Simulation summary

## La2Ag3CuAl4 (P-4m2)
DFT-PBEsol results
formation energy: -0.36 eV/atom

## (1 0 1) BiO2Sc2 surface (I4/mmm), 7.0 Å thick
DFT-PBEsol results
surface energy: 0.97 J/m2

## Mo2Se8TaTi (Pmm2), bismuth substituting for molybdenum (Bi_Mo) (site 2 of 2), sublattice concentration 1/8
DFT (LDA) results
remark: doubtful: it includes the strain energy of another functional's geometry
substitution energy: 3.18 eV

## (1 1 0) Bi2SnZn surface (I-42d), 9.1 Å thick
DFT-HSE06 results
remark: doubtful: it includes the strain energy of another functional's geometry
surface energy: 0.38 J/m2

## (1 1 0) RhTi2 surface (I4/mmm), 6.4 Å thick
r²SCAN+D3(BJ)-ATM results
density of states within about 0.2 eV of the Fermi level: 1.217 states/eV per atom

## (1 0 0) Ni2Pt surface (C2/m), 3.9 Å thick
N12 results
work function: 4.48 eV

## MAX-phase CGaTi2, hafnium substituting for titanium (Hf_Ti), sublattice concentration 1/16
DFT-HSE06 results
density of states within about 0.4 eV of the Fermi level: 0.261 states/eV per atom

## CaScSe2 (P4/nmm), neutral vacant selenium site (Va_Se) (next to 5 Ca and 1 Sc), vs. pure elements, 32 atoms/cell
r²SCAN+SOC results
remark: doubtful: it includes the strain energy of another functional's geometry
formation energy: 4.72 eV

## (1 1 0) Hf2InZn surface (P4/mmm), 4.3 Å thick
MS-PBEl results
work function: 3.63 eV

## (11-20) CoFeNiPt surface (R3m), 5.2 Å thick
DFT-PBEsol results
density of states within about 0.2 eV of the Fermi level: 1.194 states/eV per atom
spin polarisation near the Fermi level: -69.12 %
largest spin moment on one atom: 2.970 μB

## (0 1 0) HNSr surface (Pnma), 9.7 Å thick
DFT-PBEsol results
ionization energy: 2.84 eV

## copper molybdate-III
DFT-HSE06 results
remark: not the ground state
computed band gap: 2.72 eV

## MgCuAs (P3m1), (11-20) surface, 4.1 Å film
r²SCAN+D3(BJ) results
ionization energy: 4.77 eV

## Cu2MgSe3SiTe (Cm)
DFT-PBEsol results
hole mass (harmonic mean over directions): 0.299 m_e

## AgAsNa2S4 (I-4)
r²SCAN+rVV10 results
mean electron effective mass: 1.07 m_e

## (11-20) AsGaHf4N2 surface (P-6m2), 4.9 Å thick
PET-OMAD-S (machine-learned potential) results
surface energy: 1.81 J/m2

## (1 1 0) IrNiScTi surface (F-43m), 10.9 Å thick
MACE-MPA-0 (machine-learned potential) results
surface energy: 1.38 J/m2

## Ba2CdH6 (I4/mmm)
HLE17 results
computed widest gap near the Fermi level: 2.675 eV
computed gap between filled and empty levels: 2.675 eV

## Fe3PtNi2 (Pmma), (100) surface, 3.6 Å film
DFT-PBEsol results
net magnetic moment: 1.76 μB/atom

## Hg2S4Si (I-42m)
DFT (LDA) results
mean electron effective mass: 0.17 m_e

## Al5Ni2Zr (I4/mmm), tungsten substituting for zirconium (W_Zr), sublattice concentration 1/5
DFT-r2SCAN results
lattice constant a: 3.976 Å
lattice constant c: 14.38 Å
mean distance from the doped site to its 12 nearest neighbours: 2.850 Å
change in volume per atom: -1.774 %

## InSiS3 (P-31m), Sb substituting for Si, 1 in 6
HSE06+D3(BJ) results
computed widest gap near the Fermi level: 0.568 eV
computed gap between filled and empty levels: 0.408 eV
net spin moment of the cell: 1 μB
largest spin moment on one atom: 0.192 μB

## Ag9Ga2Sn (P4/mmm), neutral vacant silver site (Va_Ag) (site 2 of 4), vs. pure elements, 24 atoms/cell
DFT-r2SCAN results
remark: doubtful
formation energy: 0.49 eV

## ScPtSn (F-43m)
DFT-r2SCAN results
volume: 21.7 Å³/atom
lab value: ScPtSn (P-62c): volume = 19.13 Å³/atom (diffraction)